First-principles data

According to r²SCAN, BaAg6Zn2 [P4/mmm] has an unscreened Drude plasma frequency ħω_p of 5.45 eV, a ħω of the lowest plasmon of 7.23 eV, a plasmonic figure of merit −ε′/ε″ at 633 nm of 1.9, a solar absorptance of an opaque sample of 21 %, a visible light transmittance of a 10 nm film of 38 % and a spectral width of the hyperbolic regime of 0.00 eV.
At the r²SCAN level, CaAg₄Sb₂ [R3̄m] shows an unscreened Drude plasma frequency ħω_p of 2.51 eV, an unscreened plasma energy (minimum over polarisation directions) of 2.44 eV, a ħω of the lowest plasmon of 10.92 eV, a solar absorptance of an opaque sample of 54 %, a visible light transmittance of a 10 nm film of 19 % and a spectral width of the hyperbolic regime of 0.00 eV.
At the r²SCAN level, Zr3TiRu4 [Pmmm] shows an unscreened Drude plasma frequency ħω_p of 4.67 eV, an unscreened plasma energy (minimum over polarisation directions) of 4.48 eV, a ħω of the lowest plasmon of 12.14 eV, a solar absorptance of an opaque sample of 44 %, a visible light transmittance of a 10 nm film of 17 % and a spectral width of the hyperbolic regime of 0.00 eV.
At the r²SCAN level, ScVGe [P4/nmm] shows an unscreened Drude plasma frequency ħω_p of 3.29 eV, an unscreened plasma energy (minimum over polarisation directions) of 2.30 eV, a ħω of the lowest plasmon of 17.35 eV, a solar absorptance of an opaque sample of 47 %, a visible light transmittance of a 10 nm film of 22 % and a spectral width of the hyperbolic regime of 0.00 eV.
According to r²SCAN, Ba₃Ag₄Al₇ [C2/m] has an unscreened Drude plasma frequency ħω_p of 3.05 eV, an unscreened plasma energy (minimum over polarisation directions) of 2.12 eV, a ħω of the lowest plasmon of 10.60 eV, a plasmonic figure of merit −ε′/ε″ at 633 nm of 0.14, a solar absorptance of an opaque sample of 39 % and a visible light transmittance of a 10 nm film of 24 %.
According to r²SCAN, ZrNb₂Ru₅B₂ [Cmmm] has an unscreened Drude plasma frequency ħω_p of 2.55 eV, an unscreened plasma energy (minimum over polarisation directions) of 1.80 eV, a ħω of the lowest plasmon of 10.97 eV, a solar absorptance of an opaque sample of 45 %, a visible light transmittance of a 10 nm film of 12 % and a spectral width of the hyperbolic regime of 0.00 eV.
At the r²SCAN level, Zr₃Ir₂PdZnAl₂ [Amm2] shows an unscreened Drude plasma frequency ħω_p of 3.48 eV, an unscreened plasma energy (minimum over polarisation directions) of 2.20 eV, a ħω of the lowest plasmon of 16.76 eV, a solar absorptance of an opaque sample of 43 %, a visible light transmittance of a 10 nm film of 18 % and a spectral width of the hyperbolic regime of 0.00 eV.
At the r²SCAN level, Ba2AuGa4Al3 [P-4m2] shows an unscreened Drude plasma frequency ħω_p of 4.26 eV, an unscreened plasma energy (minimum over polarisation directions) of 2.99 eV, a ħω of the lowest plasmon of 11.92 eV, a solar absorptance of an opaque sample of 40 %, a visible light transmittance of a 10 nm film of 19 % and a spectral width of the hyperbolic regime of 0.00 eV.
According to r²SCAN, SrPtZn6 [P4/mmm] has an unscreened Drude plasma frequency ħω_p of 5.73 eV, an unscreened plasma energy (minimum over polarisation directions) of 5.04 eV, a ħω of the lowest plasmon of 11.40 eV, a plasmonic figure of merit −ε′/ε″ at 633 nm of 1.3, a solar absorptance of an opaque sample of 25 % and a visible light transmittance of a 10 nm film of 31 %.
At the r²SCAN level, NdFe₄Al₈ [I4/mmm] shows an unscreened Drude plasma frequency ħω_p of 3.84 eV, an unscreened plasma energy (minimum over polarisation directions) of 3.11 eV, a ħω of the lowest plasmon of 16.83 eV, a solar absorptance of an opaque sample of 44 %, a visible light transmittance of a 10 nm film of 27 % and a spectral width of the hyperbolic regime of 0.00 eV.
At the r²SCAN level, Sc₆InGa₅ [Immm] shows an unscreened Drude plasma frequency ħω_p of 3.48 eV, an unscreened plasma energy (minimum over polarisation directions) of 3.25 eV, a ħω of the lowest plasmon of 14.03 eV, a plasmonic figure of merit −ε′/ε″ at 633 nm of 0.05, a solar absorptance of an opaque sample of 42 % and a visible light transmittance of a 10 nm film of 19 %.
According to r²SCAN, CaMgAu₆ [P4/mmm] has an unscreened Drude plasma frequency ħω_p of 7.21 eV, an unscreened plasma energy (minimum over polarisation directions) of 7.13 eV, a plasmonic figure of merit −ε′/ε″ at 633 nm of 2.1, a solar absorptance of an opaque sample of 21 %, a visible light transmittance of a 10 nm film of 44 % and a spectral width of the hyperbolic regime of 0.00 eV.
At the r²SCAN level, Y₂Zn₅Al₃ [Ibam] shows an unscreened Drude plasma frequency ħω_p of 5.36 eV, an unscreened plasma energy (minimum over polarisation directions) of 5.18 eV, a ħω of the lowest plasmon of 13.49 eV, a solar absorptance of an opaque sample of 41 %, a visible light transmittance of a 10 nm film of 22 % and a spectral width of the hyperbolic regime of 0.00 eV.
According to r²SCAN, Ti₂RhAu [P4/mmm] has an unscreened Drude plasma frequency ħω_p of 4.83 eV, an unscreened plasma energy (minimum over polarisation directions) of 4.45 eV, a ħω of the lowest plasmon of 12.55 eV, a plasmonic figure of merit −ε′/ε″ at 633 nm of 0.20, a solar absorptance of an opaque sample of 38 % and a visible light transmittance of a 10 nm film of 25 %.
At the r²SCAN level, Mo₄GaSnC₂ [P6̄m2] shows an unscreened Drude plasma frequency ħω_p of 4.78 eV, an unscreened plasma energy (minimum over polarisation directions) of 3.42 eV, a ħω of the lowest plasmon of 19.48 eV, a plasmonic figure of merit −ε′/ε″ at 633 nm of 0.30, a solar absorptance of an opaque sample of 41 % and a visible light transmittance of a 10 nm film of 28 %.
At the r²SCAN level, Y₂PtZn₁₆ [R3m] shows an unscreened Drude plasma frequency ħω_p of 3.54 eV, an unscreened plasma energy (minimum over polarisation directions) of 3.36 eV, a ħω of the lowest plasmon of 13.27 eV, a plasmonic figure of merit −ε′/ε″ at 633 nm of 0.23, a solar absorptance of an opaque sample of 34 % and a visible light transmittance of a 10 nm film of 22 %.
According to r²SCAN, Sr₂RhPd₃In₄ [P4̄m2] has an unscreened Drude plasma frequency ħω_p of 4.20 eV, an unscreened plasma energy (minimum over polarisation directions) of 3.69 eV, a ħω of the lowest plasmon of 10.62 eV, a plasmonic figure of merit −ε′/ε″ at 633 nm of 1.1, a solar absorptance of an opaque sample of 30 % and a visible light transmittance of a 10 nm film of 40 %.
According to r²SCAN, V₄Ga₂N [I4₁/amd] has an unscreened Drude plasma frequency ħω_p of 1.99 eV, an unscreened plasma energy (minimum over polarisation directions) of 1.51 eV, a ħω of the lowest plasmon of 16.15 eV, a solar absorptance of an opaque sample of 43 %, a visible light transmittance of a 10 nm film of 21 % and a spectral width of the hyperbolic regime of 0.00 eV.
According to r²SCAN, Hf₂Rh₄Pt₂B [I4/mmm] has an unscreened Drude plasma frequency ħω_p of 3.18 eV, an unscreened plasma energy (minimum over polarisation directions) of 3.06 eV, a solar absorptance of an opaque sample of 47 %, a visible light transmittance of a 10 nm film of 20 %, a spectral width of the hyperbolic regime of 0.00 eV and a ⟨ε_2^inter⟩ (800–2500 nm) of 22.
At the r²SCAN level, Ba3Pd8Ag [R3m] shows an unscreened Drude plasma frequency ħω_p of 2.58 eV, an unscreened plasma energy (minimum over polarisation directions) of 2.37 eV, a ħω of the lowest plasmon of 8.72 eV, a solar absorptance of an opaque sample of 51 %, a visible light transmittance of a 10 nm film of 26 % and a spectral width of the hyperbolic regime of 0.00 eV.
At the r²SCAN level, Rh₂PtZn₈ [Immm] shows an unscreened Drude plasma frequency ħω_p of 5.35 eV, an unscreened plasma energy (minimum over polarisation directions) of 3.85 eV, a ħω of the lowest plasmon of 13.80 eV, a plasmonic figure of merit −ε′/ε″ at 633 nm of 0.22, a solar absorptance of an opaque sample of 37 % and a visible light transmittance of a 10 nm film of 28 %.
According to r²SCAN, Mg₂Rh₅AlB₂ [P4/mbm] has an unscreened Drude plasma frequency ħω_p of 4.27 eV, an unscreened plasma energy (minimum over polarisation directions) of 3.38 eV, a solar absorptance of an opaque sample of 43 %, a visible light transmittance of a 10 nm film of 31 % and a ⟨ε_2^inter⟩ (800–2500 nm) of 32.
At the r²SCAN level, Ba₃Ag₂Si₂ [C2/m] shows an unscreened Drude plasma frequency ħω_p of 2.38 eV, an unscreened plasma energy (minimum over polarisation directions) of 1.28 eV, a ħω of the lowest plasmon of 9.93 eV, a solar absorptance of an opaque sample of 56 %, a visible light transmittance of a 10 nm film of 36 % and a spectral width of the hyperbolic regime of 0.00 eV.
According to r²SCAN+rVV10, FrPd₂Cl₈ [P2/m] has an unscreened Drude plasma frequency ħω_p of 2.57 eV, an unscreened plasma energy (minimum over polarisation directions) of 0.09 eV, a ħω of the lowest plasmon of 3.45 eV, a transparency bandwidth above the plasmon resonance of 4.52 eV, a solar absorptance of an opaque sample of 64 % and a visible light transmittance of a 10 nm film of 56 %.
According to r²SCAN, Zr₄CuC₂N [R3̄m] has an unscreened Drude plasma frequency ħω_p of 3.35 eV, an unscreened plasma energy (minimum over polarisation directions) of 3.27 eV, a ħω of the lowest plasmon of 16.12 eV, a solar absorptance of an opaque sample of 50 %, a visible light transmittance of a 10 nm film of 25 % and a spectral width of the hyperbolic regime of 0.00 eV.
According to r²SCAN, Zr5Ge2Sb [I4/mcm] has an unscreened Drude plasma frequency ħω_p of 2.40 eV, an unscreened plasma energy (minimum over polarisation directions) of 2.10 eV, a ħω of the lowest plasmon of 17.23 eV, a solar absorptance of an opaque sample of 49 %, a visible light transmittance of a 10 nm film of 29 % and a spectral width of the hyperbolic regime of 0.00 eV.
At the r²SCAN level, Ta₂Pd₉Au [P4/mmm] shows an unscreened Drude plasma frequency ħω_p of 3.03 eV, an unscreened plasma energy (minimum over polarisation directions) of 2.01 eV, a ħω of the lowest plasmon of 9.05 eV, a solar absorptance of an opaque sample of 40 %, a visible light transmittance of a 10 nm film of 11 % and a spectral width of the hyperbolic regime of 0.00 eV.
At the r²SCAN level, CaCu₄Al₈ [I4/mmm] shows an unscreened Drude plasma frequency ħω_p of 4.60 eV, a ħω of the lowest plasmon of 15.76 eV, a plasmonic figure of merit −ε′/ε″ at 633 nm of 0.12, a solar absorptance of an opaque sample of 32 %, a visible light transmittance of a 10 nm film of 10 % and a spectral width of the hyperbolic regime of 0.00 eV.
According to r²SCAN, MgSn₄ [P2₁/c] has an unscreened Drude plasma frequency ħω_p of 4.53 eV, an unscreened plasma energy (minimum over polarisation directions) of 3.13 eV, a ħω of the lowest plasmon of 13.06 eV, a plasmonic figure of merit −ε′/ε″ at 633 nm of 0.27, a solar absorptance of an opaque sample of 31 % and a visible light transmittance of a 10 nm film of 16 %.
According to r²SCAN, Ni₃In₂Sn [P6/mmm] has an unscreened Drude plasma frequency ħω_p of 5.13 eV, an unscreened plasma energy (minimum over polarisation directions) of 3.72 eV, a ħω of the lowest plasmon of 12.62 eV, a plasmonic figure of merit −ε′/ε″ at 633 nm of 0.50, a solar absorptance of an opaque sample of 38 % and a visible light transmittance of a 10 nm film of 39 %.
According to r²SCAN, In [I4₁/acd] has an unscreened Drude plasma frequency ħω_p of 7.68 eV, an unscreened plasma energy (minimum over polarisation directions) of 7.56 eV, a ħω of the lowest plasmon of 11.02 eV, a plasmonic figure of merit −ε′/ε″ at 633 nm of 2.2, a solar absorptance of an opaque sample of 11 % and a visible light transmittance of a 10 nm film of 17 %. When In (I4/mmm) is measured, the plasma energy is 10.9 eV (unrestricted Drude plus two-Lorentz fit).
At the r²SCAN level, La₂GaSi₃ [Imm2] shows an unscreened Drude plasma frequency ħω_p of 4.27 eV, an unscreened plasma energy (minimum over polarisation directions) of 3.77 eV, a ħω of the lowest plasmon of 14.14 eV, a plasmonic figure of merit −ε′/ε″ at 633 nm of 0.03, a solar absorptance of an opaque sample of 43 % and a visible light transmittance of a 10 nm film of 29 %.